Calculated properties

scandium indium nitride (Sc$_{3}$In$_{2}$N$_{5}$) in I4/mmm, (110) face, 4.5 Å thick film by GGA-PBEsol => electron affinity χ 3.51 eV
BN in P$\bar{6}$m2, two-dimensional structure, 2 monolayers by LDA => cleavage energy 0.17 J m-2
indium gallium selenide (InGaSe$_{2}$) in P$\bar{3}$m1 by r²SCAN+rVV10 (remark: doubtful: it includes the strain energy of another functional's geometry) => formation energy -0.63 eV per atom
Au-Na compound Au$_{2}$Na in Fd$\bar{3}$m, point defect Na$_{\mathrm{Au}}^{0}$, supercell size: 24 atoms by r²SCAN+D3(BJ) => DOS near E$_{F}$ (about ±0.4 eV) 0.248 states/eV per atom
hcp Lu, (0001) face, 16.1 Å thick film by r²SCAN+D3(BJ) => DOS near E$_{F}$ (about ±0.2 eV) 1.987 states/eV per atom
alpha-SnO in P4/nmm by rev-vdW-DF2 => cell volume per atom 17.9 Å³/atom [experiment: volume = 18.13 Å³/atom (296 K, diffraction)]
ZrTiO4 in P21 by GGA-PBE => minimum nearest-neighbour distance 1.862 Å
SnGeBi$_{4}$Se$_{8}$ in Cm, two-dimensional structure, layer count 1 by PBE+D3(BJ) => cleavage energy 0.44 J m-2
Cd10SeSTe8 in Pm by r²SCAN => cell volume per atom 33.5 Å³/atom
yttrium fluoride (YF$_{3}$) in Pnma, (010) face, 10.4 Å thick film by PBE0@PBE => computed minimum direct band gap 10.24 eV
cubic ScN, point defect S$_{\mathrm{N}}$, site fraction 1/16 by GGA-PBE (remark: doubtful: it includes the strain energy of another functional's geometry) => energy of substitution 0.99 eV
Li2HfO3 in C2/c, (010) surface, 8.9 Å film by GGA-PBEsol => electron affinity χ 2.32 eV
zinc tin oxide (ZnSnO$_{3}$) in P2/c, point defect Al$_{\mathrm{Sn}}$, x_Al = 12.5% by r²SCAN (remark: doubtful) => net spin magnetic moment per cell 0.999 Bohr magnetons, highest spin moment of any atom 0.214 Bohr magnetons
Ca4SnPbO8 in P2/m by GGA-PBE => B$_{0}$ 110 GPa
cesium indium oxide (CsInO$_{2}$) in P6$_{3}$/mmc, (11$\bar{2}$0) face, 3.4 Å thick film by LAK => electron affinity χ 1.86 eV
wurtzite ZnSe in P63mc, (10-10) surface, 13.8 Å film by HSE06@PBE => electron affinity χ 3.65 eV [experiment: ZnSe (F-43m): electron affinity = 4.09 eV (approximate value)]
monoclinic ZrO2 in P21/c, (010) surface, 10.5 Å film by LDA (remark: doubtful: it includes the strain energy of another functional's geometry) => γ$_{surf}$ 2.62 J m-2 [experiment: ZrO2 (monoclinic, P21/c): mean surface energy = 1.9 J/m² (surface enthalpy, derived from experimental data)]
HfSiSe in P4/nmm, point defect H$_{\mathrm{i}}^{0}$, 24-atom supercell, elemental reference states by r²SCAN (remark: doubtful: it includes the strain energy of another functional's geometry) => formation energy E$_{f}$ 0.90 eV
Ga$_{2}$Al$_{2}$N$_{3}$P in P3m1, point defect Li$_{\mathrm{i}}^{0}$, 32-atom supercell, elemental reference states by GGA-PBEsol => formation energy E$_{f}$ 1.42 eV
TaNbC in P3m1, Pb substituting for Ta, 16.7% Pb by GGA-PBE => DOS near E$_{F}$ (about ±0.4 eV) 0.362 states/eV per atom
titanium vanadium silicide (TiVSi$_{2}$) in Immm, (100) face, 3.4 Å thick film by GGA-PBEsol => computed band-gap energy 0.00 eV
Ir-Rh-Al compound IrRhAl$_{2}$ in P4/mmm, (110) face, 4.2 Å thick film by optB88-vdW => vacuum work function 5.23 eV
cubic perovskite SrSiO$_{3}$, point defect Ga$_{\mathrm{Si}}$, site fraction 1/8 by PET-OMat-S (machine-learned potential) => energy of substitution 2.11 eV
FeCoNi in I4mm by GGA-PBE => net magnetic moment μ 1.64 μB/atom [experiment: Fe0.3333Co0.3333Ni0.3333 (alloy, Fm-3m): saturation moment per atom = 1.7 μB (5 K, SQUID magnetometry)]